AuScGe (F-43m, No. 216) by DFT-LDA → mean atomic volume 19.4 Å^3/atom [experiment: AuScGe (P63mc): volume = 18.34 Å³/atom (diffraction)]
Mg3NF3 (Pm-3m, No. 221), (111) in-plane biaxial strain of +2.4% by DFT (PBEsol) → mean atomic volume 11.1 Å^3/atom [experiment: unstrained Mg3NF3 (Pm-3m): volume = 10.71 Å³/atom (diffraction)]
hcp Y by DFT (PBEsol) → mean atomic volume 31.3 Å^3/atom [experiment: volume = 33.18 Å³/atom (diffraction)]
Cu2ScY (Fm-3m, No. 225) by DFT (PBE) → mean atomic volume 19.2 Å^3/atom
GaP, (001) in-plane biaxial strain of -1.6% by r2SCAN meta-GGA → mean atomic volume 19.9 Å^3/atom [experiment: unstrained GaP (F-43m): volume = 20.24 Å³/atom (diffraction)]
TlY (R-3m, No. 166) by PET-OMAD-S (machine-learned potential) → mean atomic volume 26.0 Å^3/atom [experiment: TlY (Pm-3m): volume = 26.39 Å³/atom (diffraction)]
B2 CoAl (Pm-3m), +1% uniaxial strain along [001] by SevenNet-l3i5 (machine-learned potential) → mean atomic volume 11.7 Å^3/atom
AlN by DFT (PBEsol) → mean atomic volume 10.5 Å^3/atom [experiment: volume = 10.43 Å³/atom (diffraction)]
L10 CuNi by MACE-MPA-0 (machine-learned potential) → mean atomic volume 11.5 Å^3/atom
marcasite-type FeSe2 (Pnnm, No. 58), at 4 GPa by PET-OMat-S (machine-learned potential) → mean atomic volume 16.1 Å^3/atom [experiment: FeSe2 (Pnnm) at ambient pressure: volume = 16.52 Å³/atom (198 K, diffraction)]
half-Heusler HfNiSn (F-43m), +2.4% biaxial strain in the (001) plane by DFT (PBEsol) → mean atomic volume 18.9 Å^3/atom [experiment: unstrained HfNiSn (F-43m): volume = 18.76 Å³/atom (diffraction)]
cubic CdF2, (001) in-plane biaxial strain of +2.25% by PET-OMat-S (machine-learned potential) → mean atomic volume 14.2 Å^3/atom [experiment: unstrained CdF2 (Fm-3m): volume = 13.03 Å³/atom (diffraction)]